First-principles data

* Sr₂FeTaO₆ (P4/mmm): HSE06 maximum local spin moment 4.250 μB
* Cs2IrBr5 (P4/mmm): WC (remark: doubtful) maximum local spin moment 0.000 μB
* BaNaNiF₆ (C2): HSE06 maximum local spin moment 0.857 μB
* CuHgF₅ (C2/m): HSE06 maximum local spin moment 1.242 μB
* CaInVF6 (P312), +1% uniaxial strain along [0001]: HSE06 maximum local spin moment 1.867 μB, total energy per atom referenced to zero strain -0.038 meV atom⁻¹, uniaxial stress (+ tensile, − compressive) 0.222 GPa
* CuAlF₆ (P-3): SCAN+rVV10 maximum local spin moment 1.128 μB
* La₂NiGaO₆ (C2/m), (110)-layered antiferromagnetic order: HSE06 maximum local spin moment 0.926 μB
* HoKSe₂ (R-3m): r2SCAN maximum local spin moment 3.847 μB
* CoTeMoO₆ (P2₁2₁2): rVV10 (remark: not the ground state) maximum local spin moment 2.557 μB [lab value: ordered moment = 3.13 μB (for Co, 10 K, powder neutron diffraction)]
* Ca₂VO₄ (Pbam), (010)-layered antiferromagnetic order: r²SCAN+SOC maximum local spin moment 1.012 μB, maximum on-site orbital magnetic moment (absolute value) 0.020 μB, energy relative to the ferromagnetically initialized configuration 0.12 meV per V atom
* Cd₄MnS₄Se (I-4), (101)-layered antiferromagnetic order: PBEsol maximum local spin moment 4.063 μB, E − EFM (FM-initialized reference) -2.63 meV per Mn atom
* FeMnSe₃ (Cmc2₁): HSE06 maximum local spin moment 3.715 μB
* RbCuMnTe₂ (I-4m2), +2.4% uniaxial strain parallel to [001]: HSE12s maximum local spin moment 4.541 μB
* Mg₂MnIBr₅ (Cm), ferromagnetically ordered: PBEsol+SOC maximum local spin moment 4.388 μB, maximum on-site orbital magnetic moment (absolute value) 0.013 μB
* BaRuO4 (I41/amd): vdW-DF-cx maximum local spin moment 0.963 μB
* Sc₂CoCrO₆ (R-3): PBEsol+U+SOC maximum local spin moment 2.599 μB, maximum on-site orbital magnetic moment (absolute value) 0.022 μB
* VS₂ (vanadium(IV) sulfide) (Pa-3), UUDD spin arrangement: PBEsol maximum local spin moment 2.153 μB, total energy difference ΔE relative to the FM-initialised state 61.91 meV per V atom
* Eu3SnZnTe5 (R3m), +3% biaxial strain in the (0001) plane, other dimensions held: HSE06 maximum local spin moment 6.979 μB
* C₈H₂₈F₁₀N₄O₂Ti₂ (P2₁/c), at 2.5 gigapascals: LC-ωPBE (remark: not the ground state) maximum local spin moment 0.881 μB
* ErOCl (P4/nmm): PBEsol maximum local spin moment 2.807 μB
* Ta₂VFe₃ (R-3m), parallel spin alignment: HSE06 maximum local spin moment 2.787 μB
* BaMoV₂O₈ (P-3m1): HSE12 maximum local spin moment 1.563 μB
* Sn₂VSe₅S (Cm): HSE06+D3(BJ) maximum local spin moment 1.446 μB
* NpSi₂ (neptunium disilicide) (C2/c): LDA (remark: doubtful: the result may have an error that comes from the set-up or the analysis) maximum local spin moment 3.248 μB